{"compound": "scheelite-type scandium vanadate", "space_group": "No. 88", "method": "optB88-vdW", "theoretical max. energy gap near EF [eV]": 2.434, "theoretical gap between the highest occupied and lowest unoccupied levels [eV]": 2.434, "experiment": "ScVO4 (I41/amd): optical gap 3.49 eV (77 K, lowest band of the luminescence excitation spectrum)"}
{"compound": "PbSnSTe", "space_group": "P-1", "system": "I substituting for Te (next to 4 Pb and 2 Sn), 1 in 8", "method": "r²SCAN-L", "remark": "doubtful: it includes the strain energy of another functional's geometry", "substitution energy [eV]": 0.01}